DFT results

Within HSEsol, Cu₂LaMgP₂ (space group P3̄m1) is found to have a calculated band gap E_g of 0.00 eV.

Pb₃Se₄ (space group C2/m) was studied in HSE06 hybrid DFT, where its density of states within about 0.2 eV of the Fermi energy equals 0.408 states/eV per atom.

Within PET-MAD-S 1.6 (machine-learned potential), HgBaPH (space group P4/nmm) is found to have a modulus of rigidity (Hill average) of 19.28 GPa, an aggregate Young's modulus Y (VRH) of 49.16 GPa, a C11 of 80.30 GPa, a C12 of 29.91 GPa, a C13 of 28.51 GPa and a C33 of 32.61 GPa.

ZnAgCd (space group P6̄m2) was studied in HSE06 hybrid DFT, where its Debye temperature (elastic) equals 228.3 K.

VP (space group Cmcm) was studied in TM, where its V/N equals 12.4 Å³/atom. Measurements on VP (P63/mmc) find a volume of 13.62 Å³/atom (diffraction).

Au₄YMg (space group F4̄3m) was studied in HSE12s, where its calculated band gap E_g equals 0.00 eV.

Within rVV10, ZrTe₂S (space group P2₁/m) (on the lattice of TiTe2S) is found to have a density of states within about 0.2 eV of the Fermi energy of 0.222 states/eV per atom.

Within PET-OMat-S (machine-learned potential), Ti3CuN (space group P63/mmc) is found to have a heat of formation of -0.71 eV/atom.

Within HSE06 hybrid DFT, Ti2MoGa (space group P4/mmm) (remark: doubtful: it includes the strain energy of another functional's geometry) is found to have a heat of formation of -0.42 eV/atom.

Within vdW-DF2, CuAgGa4As2Te4 (space group C222) is found to have a calculated band gap E_g of 0.00 eV.

Al₃YSc₂N₆ (space group P3m1) was studied in PET-MAD-S 1.6 (machine-learned potential), where its modulus of rigidity (Hill average) equals 149.1 GPa, its aggregate Young's modulus Y (VRH) equals 360.8 GPa, its C11 equals 416.2 GPa, its C12 equals 128.0 GPa, its C13 equals 70.44 GPa and its C33 equals 495.5 GPa.

Ga3NPAs (space group P3m1) (at 5 GPa) was studied in DFT (PBEsol) (remark: doubtful), where its phonon-limited in-plane resistivity ρ_ab at 300 K equals 62.90 μΩ·cm, its c-axis resistivity due to electron-phonon scattering at 300 K equals 127.1 μΩ·cm, its electron-phonon coupling constant λ equals 0.188 and its electronic MFP λ_e (T = 300 K) equals 13.07 nm.

NbAlO₄ (space group I4̄m2) (+1% biaxial strain in the (001) plane) was studied in PET-OMat-S (machine-learned potential), where its elastic strain energy equals 2.301 meV/atom and its mean in-plane stress σ_∥ (positive = tensile) equals 3.067 GPa.

Within HSE06 hybrid DFT, Si₆CSn₂Ge₃ (space group C2) (-1.6% biaxial strain in the (001) plane) is found to have a calculated direct band gap of 0.466 eV.

Within vdW-DF, Ni₂PtRu₃ (space group P3m1) is found to have a heat of formation of 0.05 eV/atom.

Ta4WMo (space group P4/mmm) was studied in DFT (PBEsol) (remark: without LO-TO splitting), where its top zone-centre optical mode equals 218 1/cm.

Fe₂GdSi₂ (space group I4/mmm) was studied in MGGAC, where its calculated band gap E_g equals 0.00 eV.

Within r2SCANh, IrLa₆O₁₂ (space group R3̄) (+2.4% uniaxial strain along [0001]) is found to have a largest atomic spin magnetic moment of 1.461 μ_B, an elastic strain energy of 4.232 meV/atom and a σ (uniaxial, tension positive) of 3.433 GPa.

Sn₂CaSe₃ (space group Immm) was studied in HSE06 hybrid DFT, where its calculated direct band gap equals 1.031 eV and its harmonic mean of the directional hole effective masses equals 0.150 mₑ.

SnGe₂ (space group P3̄m1) (+0.5% biaxial strain in the (0001) plane) was studied in PET-OMat-S (machine-learned potential), where its V/N equals 28.3 Å³/atom.

In₄NP₂As (space group Pmm2) was studied in TM, where its calculated band gap E_g equals 0.00 eV.

Within DFT (PBEsol), Cu₂ScYGe₂ (space group P3m1) (remark: without LO-TO splitting) is found to have a top zone-centre optical mode of 258 1/cm.

Ag₆TeSe₆ (space group R3̄m) was studied in WC, where its density of states within about 0.4 eV of the Fermi energy equals 0.451 states/eV per atom.

Within SevenNet-l3i5+D3(BJ) (machine-learned potential), Sr4ZnCdBi4 (space group Cm) (remark: doubtful: it relaxed to a cell whose proportions differ from the given one's by over 8%) is found to have a V/N of 32.8 Å³/atom.

PbSnC₂Si₈ (space group P1) was studied in HSE06 hybrid DFT, where its heat of formation equals 0.36 eV/atom.

Li2ZnBr2Cl2 (space group Cmm2) was studied in r2SCAN meta-GGA (remark: doubtful), where its harmonic mean of the directional hole effective masses equals 1.187 mₑ.

Within r2SCAN meta-GGA, Al₂CaSiGeO₈ (space group P3) is found to have an ε_s of 6.6.

Within DFT-LDA, Hf₂ZrSSe₅ (space group P3m1) is found to have a calculated band gap E_g of 0.28 eV.

PdIrNb₂ (space group P4/mmm) was studied in SevenNet-0 (machine-learned potential), where its lowest q = 0 optical phonon frequency ν_opt (minus sign if imaginary) equals 68.77 1/cm.

CdGa4Sb4Se (space group R3m) was studied in HSE06 hybrid DFT, where its calculated band gap E_g equals 0.74 eV.

Within HSE06 hybrid DFT, Mg₂Ge₂PBi₂As (space group C2) is found to have a calculated band gap E_g of 0.46 eV.

NbGe (space group P6₃/mmc) was studied in TM, where its density of states within about 0.2 eV of the Fermi energy equals 0.894 states/eV per atom and its mean Fermi velocity ⟨v_F⟩ equals 4.451 10⁵ m/s.